Relaxed structures from a DFT study of Au on B's site in BAs (F-43m)

They can include metastable forms and reference structures, such as a clean host or a free molecule. Learned potentials proposed many of the starting structures, and made any amorphous part.

A periodic cell (As64AuB63, charge +2), relaxed in r2SCAN with forces of up to 0.12 eV/Å left:
128
Lattice="-9.5689 0 9.5689 0 9.5689 9.5689 -9.5689 9.5689 0" pbc="T T T"
Au -0.012 0.011 0.013
B -2.426 2.425 0.005
B -4.785 4.785 0.015
B -7.145 7.144 0.008
B -2.429 0.004 2.426
B -4.784 2.393 2.391
B -0.006 2.425 2.424
B -7.174 4.783 2.393
B -2.393 4.785 2.391
B -9.56 7.137 2.428
B -4.783 7.174 2.392
B -7.141 9.56 2.424
As -3.587 3.588 3.585
As -5.98 5.981 3.587
As -8.376 8.375 3.598
As -10.761 10.76 3.597
B -4.786 0.017 4.784
B -7.174 2.394 4.781
B -2.393 2.393 4.782
B -9.551 4.784 4.785
B -4.784 4.783 4.782
B -0.017 4.785 4.784
B -11.96 7.179 4.789
B -7.175 7.174 4.783
B -2.394 7.173 4.781
B -9.568 9.568 4.788
B -4.785 9.551 4.783
B -7.179 11.96 4.788
As -5.981 3.589 5.98
As -8.371 5.984 5.983
As -3.589 5.981 5.979
As -10.764 8.375 5.984
As -5.984 8.37 5.981
As -13.154 10.767 5.981
As -8.374 10.764 5.985
As -10.767 13.155 5.982
B -7.143 0.011 7.141
B -9.558 2.427 7.138
B -0.012 7.144 7.142
B -2.427 9.56 7.14
B -4.782 2.394 7.172
B -11.959 4.791 7.178
B -7.175 4.785 7.173
B -2.394 4.783 7.172
B -14.348 7.179 7.178
B -9.568 7.178 7.175
B -4.786 7.174 7.174
B -11.96 9.571 7.175
B -7.177 9.567 7.175
B -9.57 11.96 7.175
B -4.79 11.96 7.178
B -7.179 14.347 7.178
As -8.375 3.6 8.374
As -10.764 5.987 8.372
As -5.985 5.984 8.37
As -13.151 8.375 8.372
As -8.374 8.374 8.371
As -3.6 8.375 8.374
As -15.535 10.762 8.374
As -10.764 10.764 8.372
As -5.987 10.763 8.371
As -13.154 13.154 8.37
As -8.374 13.151 8.373
As -10.763 15.537 8.375
B -4.787 4.784 9.55
B -7.138 2.428 9.557
B -9.569 4.79 9.567
B -2.431 7.136 9.559
B -11.96 7.178 9.568
B -7.178 7.178 9.566
B -14.345 9.569 9.568
B -9.568 9.568 9.567
B -4.791 9.568 9.566
B -11.96 11.959 9.566
B -7.176 11.96 9.568
B -9.569 14.345 9.567
As -10.761 3.599 10.759
As -13.154 5.984 10.765
As -8.374 5.987 10.762
As -15.537 8.376 10.761
As -10.765 8.374 10.763
As -5.987 8.375 10.762
As -13.151 10.764 10.763
As -8.374 10.765 10.763
As -3.6 10.76 10.759
As -15.521 13.187 10.775
As -10.765 13.151 10.762
As -5.984 13.155 10.765
As -13.188 15.517 10.775
As -8.376 15.537 10.761
As -17.758 10.943 10.936
As -10.947 17.751 10.944
B -7.18 4.791 11.958
B -9.57 7.177 11.958
B -4.791 7.179 11.958
B -11.961 9.566 11.959
B -7.177 9.57 11.958
B -14.347 11.96 11.958
B -9.568 11.96 11.959
B -11.96 14.345 11.958
As -8.374 8.375 13.15
As -10.765 10.765 13.15
As -10.766 5.983 13.152
As -13.155 8.371 13.154
As -15.521 10.777 13.185
As -5.983 10.767 13.152
As -17.933 13.186 13.184
As -13.159 13.158 13.157
As -8.372 13.154 13.153
As -10.777 15.518 13.187
As -15.55 15.55 13.156
As -13.188 17.933 13.186
B -7.18 7.179 14.347
B -9.57 9.569 14.344
B -11.96 11.96 14.346
B -14.354 14.354 14.353
As -10.764 8.376 15.535
As -13.187 10.777 15.519
As -8.376 10.763 15.534
As -15.55 13.157 15.548
As -10.777 13.187 15.519
As -17.932 15.523 15.522
As -13.158 15.551 15.549
As -15.523 17.932 15.521
As -10.938 10.943 17.757
As -17.766 17.768 17.763
As -13.186 13.186 17.931
As -15.524 15.523 17.93

A periodic cell (As64AuB63, charge -2), relaxed in r2SCAN with forces of up to 0.11 eV/Å left:
128
Lattice="-9.5689 0 9.5689 0 9.5689 9.5689 -9.5689 9.5689 0" pbc="T T T"
As -3.584 3.585 3.583
As -5.981 5.981 3.585
As -8.376 8.376 3.571
As -10.758 10.758 3.571
B -4.783 4.782 4.784
B -7.183 7.182 4.778
B -9.568 9.568 4.778
B -11.953 11.952 4.778
As -5.983 3.584 5.982
As -8.372 5.976 5.975
As -3.584 5.982 5.981
As -10.764 8.373 5.976
As -5.978 8.371 5.976
As -13.162 10.763 5.971
As -8.373 10.764 5.976
As -10.764 13.161 5.973
B -7.185 4.779 7.183
B -9.569 7.175 7.172
B -4.779 7.184 7.182
B -11.964 9.569 7.172
B -7.176 9.569 7.173
B -14.356 11.951 7.181
B -9.569 11.963 7.173
B -11.952 14.356 7.182
As -8.378 3.571 8.377
As -10.764 5.979 8.371
As -5.976 5.976 8.369
As -13.159 8.373 8.372
As -8.372 8.371 8.37
As -3.571 8.377 8.376
As -15.563 10.759 8.376
As -10.766 10.765 8.37
As -5.979 10.765 8.372
As -13.162 13.162 8.369
As -8.374 13.16 8.372
As -10.76 15.564 8.376
Au -9.568 0.004 9.567
B -9.567 4.781 9.566
B -11.963 7.175 9.567
B -7.174 7.175 9.567
B -14.357 9.569 9.568
B -9.569 9.569 9.567
B -4.781 9.567 9.565
B -16.703 12.002 9.597
B -11.964 11.964 9.566
B -7.176 11.963 9.567
B -14.352 14.355 9.574
B -9.57 14.358 9.567
B -12 16.705 9.597
As -10.757 3.572 10.756
As -13.161 5.975 10.762
As -8.372 5.978 10.763
As -15.564 8.377 10.758
As -10.766 8.37 10.765
As -5.978 8.373 10.763
As -13.158 10.764 10.763
As -8.371 10.765 10.765
As -3.574 10.757 10.756
As -15.525 13.182 10.753
As -10.764 13.158 10.763
As -5.975 13.16 10.762
As -13.179 15.526 10.754
As -8.377 15.563 10.759
As -17.788 10.917 10.916
As -10.912 17.793 10.91
B -11.952 4.779 11.95
B -14.357 7.182 11.951
B -9.568 7.175 11.962
B -16.704 9.598 12.001
B -11.964 9.567 11.961
B -7.174 9.568 11.962
B -19.108 12 11.999
B -14.354 11.964 11.961
B -9.568 11.963 11.962
B -4.779 11.953 11.95
B -16.743 14.353 11.962
B -11.964 14.352 11.961
B -7.182 14.356 11.951
B -14.353 16.744 11.961
B -9.598 16.706 11.998
B -11.999 19.108 11.997
As -10.764 5.975 13.158
As -13.161 8.37 13.159
As -8.373 8.373 13.159
As -15.524 10.756 13.18
As -10.765 10.764 13.156
As -5.974 10.764 13.159
As -17.952 13.18 13.179
As -13.156 13.155 13.153
As -8.371 13.162 13.16
As -10.756 15.526 13.176
As -15.551 15.552 13.152
As -13.178 17.952 13.175
B -9.576 14.355 14.349
B -11.953 7.183 14.355
B -14.354 9.574 14.352
B -9.57 9.569 14.356
B -16.743 11.964 14.351
B -11.964 11.964 14.35
B -7.183 11.952 14.354
B -19.128 14.356 14.353
B -14.353 14.354 14.352
B -16.742 16.743 14.351
B -11.963 16.744 14.35
B -14.354 19.126 14.351
As -13.182 10.756 15.522
As -15.551 13.155 15.549
As -10.755 13.181 15.522
As -17.95 15.528 15.527
As -15.53 17.952 15.527
As -10.76 8.377 15.564
As -8.378 10.759 15.561
As -13.154 15.553 15.55
B -12.003 9.599 16.702
B -14.354 11.963 16.742
B -9.599 12.001 16.701
B -16.743 14.353 16.742
B -11.963 14.353 16.741
B -19.108 16.707 16.706
B -14.353 16.744 16.741
B -16.707 19.109 16.705
As -10.918 10.918 17.786
As -17.794 17.795 17.793
As -13.18 13.18 17.95
As -15.529 15.529 17.948
B -12.002 12.001 19.106
B -14.355 14.355 19.125
B -16.708 16.707 19.108

A periodic cell (As64AuB63, charge -1, atomic moments summing to 0.7 μB), relaxed in r2SCAN with forces of up to 0.13 eV/Å left:
128
Lattice="-9.5689 0 9.5689 0 9.5689 9.5689 -9.5689 9.5689 0" pbc="T T T"
B -4.782 4.783 -0.001
As -3.589 3.589 3.59
As -5.982 5.983 3.588
As -8.374 8.379 3.588
As -10.762 10.766 3.587
B -4.78 0.002 4.78
B -9.569 4.787 4.784
B -4.786 4.786 4.789
B -11.962 7.179 4.784
B -7.181 7.18 4.786
B -9.57 9.572 4.786
B -4.785 9.57 4.786
B -11.96 11.96 4.787
As -5.984 3.584 5.986
As -8.373 5.979 5.982
As -3.586 5.983 5.985
As -10.764 8.373 5.982
As -5.979 8.373 5.98
As -13.159 10.766 5.984
As -8.371 10.767 5.98
As -10.765 13.16 5.983
B -11.962 4.787 7.177
B -7.182 4.781 7.183
B -14.348 7.174 7.172
B -9.57 7.176 7.179
B -4.785 7.18 7.182
B -11.962 9.568 7.177
B -7.177 9.569 7.176
B -14.359 11.955 7.187
B -9.569 11.961 7.176
B -4.785 11.964 7.177
B -11.956 14.358 7.186
As -8.379 3.582 8.38
As -10.765 5.979 8.376
As -5.982 5.98 8.374
As -13.158 8.372 8.373
As -8.372 8.372 8.374
As -3.587 8.379 8.375
As -15.562 10.752 8.378
As -10.766 10.765 8.373
As -5.982 10.765 8.372
As -13.156 13.156 8.374
As -8.371 13.157 8.371
As -10.752 15.559 8.375
B -9.572 4.783 9.573
B -4.783 4.788 9.57
B -11.962 7.177 9.57
B -7.178 7.177 9.571
B -14.354 9.568 9.57
B -9.57 9.569 9.57
B -4.785 9.572 9.571
B -16.718 11.989 9.587
B -11.962 11.96 9.571
B -7.177 11.961 9.569
B -9.568 14.35 9.568
B -11.988 16.72 9.58
As -10.768 3.587 10.768
As -13.162 5.982 10.767
As -8.374 5.979 10.766
As -15.56 8.375 10.757
As -10.766 8.371 10.767
As -5.981 8.374 10.764
As -13.158 10.763 10.766
As -8.372 10.765 10.766
As -3.588 10.767 10.764
As -15.527 13.177 10.761
As -10.764 13.156 10.765
As -5.983 13.16 10.766
As -13.173 15.532 10.762
As -8.374 15.559 10.752
As -17.808 10.924 10.939
As -10.92 17.816 10.92
B -11.961 4.789 11.962
B -7.176 4.785 11.962
B -14.357 7.184 11.958
B -9.57 7.176 11.963
B -4.784 7.18 11.962
B -16.707 9.585 12.002
B -11.962 9.569 11.963
B -7.177 9.568 11.963
B -19.124 12.012 12.011
B -14.351 11.963 11.963
B -9.57 11.96 11.963
B -4.788 11.961 11.961
B -11.96 14.353 11.961
B -7.184 14.359 11.957
B -9.578 16.72 11.988
B -12.003 19.129 12.004
As -10.766 5.982 13.163
As -13.159 8.373 13.161
As -8.373 8.371 13.159
As -15.526 10.761 13.181
As -10.764 10.763 13.16
As -5.984 10.766 13.16
As -17.95 13.184 13.185
As -13.155 13.156 13.155
As -8.373 13.157 13.157
As -15.548 15.548 13.152
As -10.761 15.533 13.174
As -13.181 17.951 13.182
B -16.74 16.742 14.348
B -9.567 4.783 14.351
B -11.956 7.185 14.359
B -9.568 9.567 14.355
B -16.744 11.965 14.354
B -11.962 11.963 14.351
B -7.186 11.956 14.36
B -14.351 14.353 14.352
As -13.18 10.762 15.526
As -10.762 13.177 15.529
As -17.944 15.516 15.517
As -13.153 15.549 15.549
As -15.516 17.945 15.517
As -10.755 8.376 15.562
As -8.377 10.752 15.563
As -15.548 13.154 15.551
B -12.002 9.586 16.709
B -9.585 11.99 16.719
B -16.74 14.349 16.741
B -19.108 16.688 16.69
B -16.694 19.107 16.695
As -10.94 10.926 17.809
As -17.762 17.75 17.764
As -13.186 13.185 17.95
As -15.515 15.516 17.945
B -12.013 12.012 19.125
B -16.688 16.688 19.109
Au -19.092 19.127 19.095

A periodic cell (As64AuB63, charge +1, atomic moments summing to 0.7 μB), relaxed in r2SCAN with forces of up to 0.13 eV/Å left:
128
Lattice="-9.5689 0 9.5689 0 9.5689 9.5689 -9.5689 9.5689 0" pbc="T T T"
B -4.782 4.783 0.006
B -2.436 0.002 2.434
B -7.178 4.787 2.39
B -2.392 4.784 2.39
B -9.561 7.15 2.418
B -7.134 9.566 2.431
B -9.568 12 2.433
As -3.588 3.587 3.587
As -5.981 5.982 3.587
As -8.373 8.377 3.596
As -10.763 10.763 3.598
B -4.783 0.01 4.781
B -2.393 2.394 4.787
B -9.557 4.785 4.785
B -4.784 4.784 4.784
B -0.008 4.784 4.781
B -11.96 7.179 4.787
B -7.176 7.175 4.785
B -9.569 9.569 4.788
B -4.785 9.557 4.785
B -7.178 11.96 4.788
As -5.983 3.588 5.981
As -8.372 5.981 5.982
As -3.588 5.983 5.98
As -10.764 8.374 5.984
As -5.983 8.372 5.982
As -13.157 10.766 5.982
As -8.374 10.765 5.984
As -10.765 13.158 5.983
B -9.565 2.416 7.147
B -2.433 9.565 7.135
B -4.784 2.393 7.176
B -11.96 4.788 7.178
B -7.179 4.782 7.177
B -2.392 4.787 7.176
B -14.345 7.177 7.174
B -9.569 7.176 7.176
B -4.787 7.175 7.176
B -11.96 9.57 7.176
B -7.178 9.568 7.176
B -9.569 11.962 7.176
B -4.791 11.96 7.176
B -7.176 14.348 7.174
As -8.378 3.591 8.377
As -10.764 5.984 8.373
As -5.985 5.981 8.371
As -13.152 8.373 8.372
As -8.375 8.373 8.372
As -3.599 8.377 8.373
As -15.543 10.758 8.373
As -10.764 10.766 8.372
As -5.987 10.765 8.373
As -13.155 13.157 8.372
As -8.374 13.156 8.372
As -10.757 15.549 8.372
B -7.146 2.418 9.564
B -9.57 4.786 9.568
B -4.786 4.786 9.556
B -2.422 7.149 9.56
B -11.96 7.176 9.569
B -7.179 7.176 9.567
B -14.347 9.568 9.568
B -9.569 9.569 9.568
B -4.791 9.569 9.568
B -11.959 11.962 9.567
B -7.178 11.962 9.568
B -2.435 11.999 9.567
B -9.568 14.352 9.567
As -10.763 3.593 10.761
As -13.156 5.982 10.765
As -8.375 5.983 10.763
As -15.543 8.375 10.759
As -10.765 8.373 10.763
As -5.987 8.374 10.762
As -13.152 10.765 10.762
As -8.374 10.766 10.763
As -3.601 10.763 10.762
As -15.525 13.18 10.772
As -10.763 13.156 10.762
As -5.984 13.158 10.764
As -13.181 15.527 10.772
As -8.373 15.549 10.756
As -17.775 10.933 10.948
As -10.944 17.787 10.94
B -7.179 4.788 11.959
B -14.352 7.177 11.96
B -9.57 7.176 11.959
B -4.79 7.179 11.959
B -11.96 9.568 11.959
B -7.178 9.57 11.959
B -14.346 11.96 11.959
B -9.568 11.962 11.959
B -4.788 11.962 11.961
B -11.959 14.349 11.958
As -10.767 5.982 13.155
As -13.156 8.373 13.154
As -8.374 8.374 13.151
As -15.52 10.772 13.185
As -10.764 10.765 13.151
As -5.984 10.767 13.155
As -17.939 13.185 13.186
As -13.157 13.158 13.156
As -8.373 13.158 13.154
As -10.774 15.527 13.179
As -15.551 15.55 13.155
As -13.187 17.938 13.185
B -7.177 7.178 14.344
B -9.569 9.568 14.346
B -11.96 11.959 14.345
B -11.961 7.177 14.351
B -7.178 11.962 14.352
B -14.352 14.354 14.351
As -10.761 8.375 15.542
As -13.185 10.773 15.52
As -8.375 10.759 15.542
As -15.55 13.157 15.548
As -10.775 13.179 15.525
As -17.937 15.521 15.518
As -13.156 15.55 15.549
As -15.518 17.937 15.517
B -9.563 7.133 16.695
B -7.125 9.566 16.692
As -10.95 10.93 17.777
As -17.754 17.763 17.752
As -13.187 13.184 17.937
As -15.519 15.521 17.935
B -16.696 16.702 19.13
Au -19.123 19.129 19.126

A periodic cell (As27AuB26, charge +2), relaxed in HSE06 with forces of up to 0.19 eV/Å left:
54
Lattice="-7.1767 0 7.1767 0 7.1767 7.1767 -7.1767 7.1767 0" pbc="T T T"
B -2.459 2.462 0.045
B -4.717 4.717 0.045
B -2.4 0.032 2.386
B -4.792 2.384 2.428
B -0.025 2.408 2.389
B -7.151 4.772 2.389
B -2.383 4.794 2.429
B -4.776 7.147 2.385
As -3.588 3.59 3.598
As -5.986 5.987 3.592
As -8.365 8.368 3.592
B -7.187 2.431 4.774
B -9.563 4.79 4.79
B -4.788 4.79 4.783
B -11.934 7.178 4.78
B -7.176 7.177 4.786
B -2.418 7.178 4.78
B -9.565 9.566 4.782
B -4.789 9.566 4.79
B -7.165 11.924 4.774
As -5.997 3.614 5.976
As -8.37 5.986 5.979
As -3.609 5.997 5.978
As -10.742 8.359 5.978
As -5.982 8.369 5.978
As -8.356 10.741 5.976
B -4.769 2.412 7.117
B -2.407 4.767 7.117
B -7.18 4.8 7.185
B -9.557 7.174 7.186
B -4.795 7.182 7.186
B -7.171 9.556 7.185
As -8.378 3.618 8.374
As -10.738 5.973 8.375
As -5.988 5.992 8.376
As -8.364 8.364 8.376
As -3.614 8.381 8.375
As -5.974 10.737 8.376
As -10.764 10.766 8.391
As -13.003 8.536 8.527
As -8.527 12.997 8.527
B -4.791 4.792 9.561
B -7.176 7.178 9.586
B -9.56 9.564 9.562
As -8.355 5.993 10.79
As -10.768 8.39 10.761
As -5.997 8.363 10.79
As -13.145 10.755 10.755
As -8.383 10.777 10.755
As -10.761 13.142 10.762
As -8.621 8.641 13.054
As -12.907 12.891 13.052
As -10.764 10.767 13.156
Au -7.177 7.178 14.183

A periodic cell (As27AuB26, charge -1, net moment 1 μB), relaxed in HSE06:
54
Lattice="-7.1767 0 7.1767 0 7.1767 7.1767 -7.1767 7.1767 0" pbc="T T T"
B -4.783 2.393 2.391
B -7.17 4.775 2.423
B -9.576 7.182 2.422
B -4.766 7.184 2.425
B -7.173 9.596 2.425
As -3.584 3.595 3.587
As -5.976 5.989 3.594
As -8.366 8.379 3.593
B -9.566 4.789 4.79
B -4.778 4.791 4.8
B -7.172 7.184 4.796
B -9.566 9.576 4.799
As -5.986 3.588 5.98
As -8.371 5.987 5.983
As -3.571 5.997 5.98
As -10.773 8.371 5.981
As -5.972 8.381 5.982
As -8.358 10.78 5.98
B -9.587 2.427 7.165
B -7.173 4.791 7.184
B -9.57 7.183 7.184
B -4.774 7.185 7.183
B -11.953 9.585 7.187
B -7.17 9.577 7.184
B -9.565 11.961 7.187
As -8.366 3.585 8.367
As -10.776 5.989 8.367
As -5.976 5.989 8.372
As -8.368 8.378 8.372
As -3.567 8.379 8.366
As -10.759 10.772 8.365
As -5.977 10.783 8.367
As -13.056 8.489 8.539
As -8.458 13.062 8.531
B -9.56 4.797 9.568
B -4.78 4.794 9.574
B -7.172 7.184 9.575
B -9.562 9.575 9.574
As -8.366 5.99 10.773
As -10.764 8.367 10.759
As -5.978 8.377 10.773
As -13.165 10.769 10.759
As -8.354 10.777 10.758
As -10.755 13.177 10.759
B -9.597 7.208 11.927
B -7.193 9.612 11.928
B -14.327 11.932 11.927
B -11.923 14.336 11.927
B -11.953 9.579 11.967
As -8.547 8.571 12.991
As -12.973 12.973 12.99
As -10.76 10.773 13.174
Au -7.168 7.187 14.234
B -11.933 11.941 14.342

A periodic cell (As27AuB26, charge -2), relaxed in HSE06 with forces of up to 0.12 eV/Å left:
54
Lattice="-7.1767 0 7.1767 0 7.1767 7.1767 -7.1767 7.1767 0" pbc="T T T"
As -3.58 3.582 3.576
As -5.978 5.98 3.563
As -8.359 8.361 3.562
B -4.782 4.785 4.784
B -7.169 7.171 4.781
B -9.556 9.556 4.784
As -5.974 3.571 5.975
As -8.366 5.973 5.973
As -3.566 5.976 5.975
As -10.772 8.365 5.975
As -5.971 8.367 5.973
As -8.363 10.77 5.975
B -7.168 4.776 7.177
B -9.565 7.172 7.176
B -4.772 7.17 7.176
B -11.923 9.599 7.206
B -7.171 9.565 7.176
B -9.592 11.919 7.206
As -10.758 10.759 8.348
As -8.358 3.563 8.36
As -10.778 5.982 8.36
As -5.97 5.973 8.368
As -8.367 8.368 8.369
As -3.559 8.36 8.36
As -5.98 10.777 8.359
As -13.032 8.49 8.492
As -8.482 13.026 8.492
B -9.554 4.786 9.558
B -11.936 7.196 9.591
B -7.168 7.17 9.572
B -14.321 9.581 9.588
B -9.563 9.565 9.575
B -4.783 9.555 9.558
B -7.192 11.936 9.589
B -11.952 11.954 9.575
B -9.578 14.322 9.591
As -8.362 5.978 10.774
As -10.76 8.348 10.756
As -5.976 8.363 10.774
As -13.169 10.756 10.757
As -8.345 10.761 10.757
As -10.753 13.17 10.756
B -9.592 7.206 11.931
B -7.2 9.595 11.936
B -14.314 11.923 11.935
B -11.922 14.312 11.93
B -11.95 9.566 11.962
B -9.564 11.951 11.962
As -8.52 8.528 13
As -12.991 12.987 12.998
As -10.757 10.759 13.171
Au -7.165 7.165 14.274
B -9.577 9.582 14.326
B -11.936 11.935 14.328

A periodic cell (As27AuB26, charge +1, net moment 1 μB), relaxed in HSE06:
54
Lattice="-7.1767 0 7.1767 0 7.1767 7.1767 -7.1767 7.1767 0" pbc="T T T"
B -2.443 2.45 0.018
B -4.739 4.737 0.016
B -2.405 0.026 2.41
B -4.79 2.389 2.416
B -0.023 2.415 2.412
B -7.158 4.77 2.412
B -2.389 4.795 2.416
B -4.776 7.159 2.408
As -3.59 3.592 3.598
As -5.984 5.986 3.605
As -8.372 8.375 3.605
B -7.193 2.434 4.759
B -9.57 4.79 4.793
B -4.784 4.787 4.799
B -11.935 7.172 4.766
B -7.178 7.181 4.797
B -9.572 9.573 4.799
B -4.788 9.572 4.792
As -6.001 3.603 5.979
As -8.375 5.986 5.984
As -3.596 6.003 5.981
As -10.76 8.358 5.981
As -5.982 8.376 5.984
As -8.355 10.758 5.98
B -4.794 2.391 7.14
B -2.385 4.792 7.14
B -7.182 4.796 7.188
B -9.568 7.176 7.189
B -4.789 7.185 7.189
B -7.174 9.565 7.189
As -8.38 3.605 8.372
As -10.759 5.978 8.372
As -5.988 5.992 8.373
As -8.369 8.369 8.373
As -3.597 8.383 8.372
As -10.767 10.769 8.39
As -5.977 10.756 8.373
As -13.042 8.505 8.551
As -8.492 13.032 8.553
B -4.794 4.795 9.568
B -7.178 7.181 9.582
B -9.563 9.566 9.567
As -8.363 5.993 10.78
As -10.769 8.381 10.763
As -5.994 8.369 10.78
As -13.158 10.763 10.76
As -8.376 10.775 10.76
As -10.765 13.157 10.764
B -9.6 7.19 11.94
B -14.34 11.928 11.937
As -8.591 8.611 13.024
As -12.942 12.926 13.023
As -10.767 10.769 13.167
Au -7.179 7.179 14.213

A periodic cell (As27AuB26, net moment 2 μB), relaxed in HSE06:
54
Lattice="-7.1767 0 7.1767 0 7.1767 7.1767 -7.1767 7.1767 0" pbc="T T T"
B -2.437 2.442 0.019
B -4.738 4.737 0.019
B -2.404 0.008 2.406
B -4.792 2.385 2.412
B -0.005 2.41 2.406
B -7.17 4.769 2.406
B -2.384 4.794 2.412
B -4.771 7.171 2.406
As -3.588 3.59 3.593
As -5.984 5.985 3.584
As -8.368 8.371 3.584
B -7.195 2.43 4.771
B -9.566 4.787 4.79
B -4.787 4.79 4.79
B -11.929 7.161 4.77
B -7.176 7.178 4.786
B -2.424 7.195 4.77
B -9.565 9.566 4.79
B -4.785 9.569 4.79
B -7.157 11.926 4.771
As -5.989 3.596 5.98
As -8.371 5.984 5.98
As -3.591 5.99 5.981
As -10.761 8.365 5.981
As -5.981 8.372 5.979
As -8.363 10.759 5.98
B -4.762 2.419 7.165
B -7.177 4.792 7.185
B -2.413 4.76 7.165
B -9.565 7.176 7.185
B -4.787 7.18 7.185
B -7.175 9.563 7.185
As -8.373 3.597 8.373
As -10.76 5.98 8.373
As -5.982 5.986 8.378
As -8.369 8.369 8.378
As -3.592 8.376 8.373
As -10.764 10.766 8.367
As -5.979 10.758 8.373
As -13.033 8.505 8.508
As -8.495 13.028 8.507
B -4.785 4.787 9.572
B -7.176 7.178 9.584
B -9.567 9.569 9.572
As -8.362 5.989 10.788
As -10.77 8.369 10.759
As -5.99 8.366 10.788
As -13.163 10.759 10.758
As -8.366 10.773 10.757
As -10.759 13.163 10.759
As -8.585 8.597 13.025
As -12.944 12.935 13.025
As -10.764 10.766 13.165
Au -7.176 7.178 14.213

A periodic cell (As27AuB26), relaxed in HSE06:
54
Lattice="-7.1767 0 7.1767 0 7.1767 7.1767 -7.1767 7.1767 0" pbc="T T T"
B -4.783 2.388 2.396
B -7.159 4.763 2.434
B -9.578 7.19 2.428
B -4.774 7.165 2.428
B -7.193 9.593 2.434
As -3.588 3.59 3.593
As -5.976 5.977 3.617
As -8.376 8.379 3.617
B -9.57 4.783 4.789
B -4.775 4.779 4.811
B -7.176 7.178 4.804
B -9.577 9.576 4.811
As -6 3.584 5.978
As -8.377 5.979 5.986
As -3.576 6.002 5.981
As -10.776 8.354 5.981
As -5.975 8.376 5.986
As -8.352 10.771 5.978
B -4.815 2.369 7.16
B -7.179 4.785 7.185
B -2.361 4.81 7.16
B -9.574 7.174 7.186
B -4.778 7.182 7.186
B -7.173 9.57 7.185
As -8.376 3.585 8.366
As -10.779 5.979 8.365
As -5.98 5.985 8.368
As -8.372 8.371 8.368
As -3.573 8.376 8.364
As -10.764 10.766 8.381
As -5.976 10.77 8.366
As -13.079 8.471 8.579
As -8.45 13.061 8.579
B -9.569 4.791 9.572
B -4.788 4.79 9.567
B -7.176 7.178 9.569
B -9.564 9.565 9.567
As -8.368 5.986 10.765
As -10.767 8.37 10.759
As -5.984 8.37 10.765
As -13.162 10.764 10.759
As -8.367 10.768 10.758
As -10.762 13.163 10.759
B -9.602 7.197 11.917
B -7.194 9.61 11.914
B -14.335 11.923 11.914
B -11.927 14.335 11.917
B -11.958 9.572 11.966
As -8.551 8.572 12.991
As -12.978 12.961 12.991
As -10.764 10.766 13.173
Au -7.176 7.178 14.239
B -9.595 9.604 14.339
B -11.934 11.928 14.339

A periodic cell (As27AuB26, charge +2), relaxed in DD-RSH-CAM with forces of up to 0.24 eV/Å left:
54
Lattice="-7.1767 0 7.1767 0 7.1767 7.1767 -7.1767 7.1767 0" pbc="T T T"
B -2.459 2.461 0.046
B -4.718 4.718 0.046
B -2.4 0.033 2.386
B -4.792 2.384 2.429
B -0.026 2.407 2.39
B -7.15 4.772 2.389
B -2.383 4.794 2.429
B -4.776 7.146 2.386
As -3.588 3.59 3.599
As -5.986 5.987 3.593
As -8.365 8.368 3.593
B -7.186 2.431 4.774
B -9.563 4.79 4.79
B -4.788 4.79 4.784
B -11.934 7.18 4.779
B -7.176 7.177 4.786
B -2.418 7.176 4.779
B -9.564 9.566 4.782
B -4.789 9.566 4.79
B -7.166 11.924 4.774
As -5.997 3.614 5.976
As -8.37 5.986 5.979
As -3.609 5.997 5.978
As -10.742 8.359 5.978
As -5.982 8.369 5.978
As -8.356 10.741 5.976
B -4.768 2.412 7.117
B -2.408 4.766 7.117
B -7.18 4.8 7.185
B -9.557 7.174 7.186
B -4.795 7.182 7.186
B -7.171 9.556 7.185
As -8.378 3.619 8.374
As -10.737 5.973 8.375
As -5.988 5.992 8.376
As -8.364 8.364 8.375
As -3.615 8.381 8.375
As -5.974 10.737 8.376
As -10.764 10.766 8.392
As -12.999 8.54 8.531
As -8.531 12.994 8.53
B -4.792 4.792 9.562
B -7.176 7.178 9.586
B -9.56 9.564 9.562
As -8.354 5.993 10.789
As -10.767 8.39 10.762
As -5.998 8.363 10.789
As -13.146 10.755 10.756
As -8.383 10.777 10.756
As -10.762 13.142 10.762
As -8.626 8.645 13.046
As -12.903 12.887 13.045
As -10.764 10.767 13.155
Au -7.177 7.178 14.186

A periodic cell (As27AuB26, charge -1, net moment 1 μB), relaxed in DD-RSH-CAM with forces of up to 0.10 eV/Å left:
54
Lattice="-7.1767 0 7.1767 0 7.1767 7.1767 -7.1767 7.1767 0" pbc="T T T"
B -4.783 2.393 2.391
B -7.17 4.775 2.423
B -9.576 7.182 2.422
B -4.766 7.184 2.425
B -7.173 9.596 2.425
As -3.584 3.595 3.587
As -5.976 5.989 3.594
As -8.366 8.379 3.593
B -9.566 4.789 4.79
B -4.778 4.791 4.8
B -7.172 7.184 4.796
B -9.566 9.576 4.799
As -5.986 3.588 5.98
As -8.371 5.987 5.983
As -3.571 5.997 5.98
As -10.773 8.371 5.981
As -5.972 8.381 5.982
As -8.358 10.78 5.98
B -9.587 2.427 7.165
B -7.173 4.791 7.184
B -9.57 7.183 7.184
B -4.774 7.185 7.183
B -11.953 9.585 7.187
B -7.17 9.577 7.184
B -9.565 11.961 7.187
As -8.366 3.585 8.367
As -10.776 5.989 8.367
As -5.976 5.989 8.372
As -8.368 8.378 8.372
As -3.567 8.379 8.366
As -10.759 10.772 8.365
As -5.977 10.783 8.367
As -13.056 8.489 8.539
As -8.458 13.062 8.531
B -9.56 4.797 9.568
B -4.78 4.794 9.574
B -7.172 7.184 9.575
B -9.562 9.575 9.574
As -8.366 5.99 10.773
As -10.764 8.367 10.759
As -5.978 8.377 10.773
As -13.165 10.769 10.759
As -8.354 10.777 10.758
As -10.755 13.177 10.759
B -9.597 7.208 11.927
B -7.193 9.612 11.928
B -14.327 11.932 11.927
B -11.923 14.336 11.927
B -11.953 9.579 11.967
As -8.547 8.571 12.991
As -12.973 12.973 12.99
As -10.76 10.773 13.174
Au -7.168 7.187 14.234
B -11.933 11.941 14.342
